Computed values

trigonal ordered Ga0.25Al0.75N in P3m1 was studied in PBEsol (remark: without LO-TO splitting), where its highest zone-center phonon frequency equals 806 cm-1. In the lab, unstrained BN (F-43m) shows a volume of 5.91 Å³/atom (diffraction). c-boron nitride (uniaxial [110] strain of -3%) was studied in PBE+D3(BJ), where its volume equals 5.7 Å³/atom. Experiment gives ZnS (F-43m) an electron mass of 0.34 m_e (zincblende, average mass at zone centre). Within PBEsol, zinc-blende ZnS in F-43m is found to have a mean electron effective mass of 0.17 m_e. trigonal Pt2Cu in P-3m1 was studied in rVV10, where its density of states within about 0.2 eV of the Fermi level equals 1.055 states/eV per atom and its mean Fermi velocity equals 4.332 10⁵ m/s. Within PW91+SOC, trigonal ordered Sc0.5Ga0.5N in P3m1 is found to have a mean electron effective mass of 0.22 m_e. aluminum nitride (AlN) ((0001)-plane biaxial strain: +1.5%) was studied in PBEsol, where its mean electron effective mass equals 0.29 m_e. tetragonal GaAl2P3 in I-4m2 was studied in PET-OMAD-S (machine-learned potential), where its elastic constant C44 equals 56.42 GPa, its Poisson's ratio (Hill average) equals 0.274, its Vickers hardness (empirical estimate) equals 6.543 GPa, its longitudinal speed of sound in a polycrystal equals 6.872 km/s, its transverse speed of sound in a polycrystal equals 3.835 km/s and its elastic Debye temperature equals 465.6 K. Within r²SCAN, hexagonal ordered Hf0.75Ti0.25N in P-6m2 is found to have a formation energy of -1.83 eV/atom.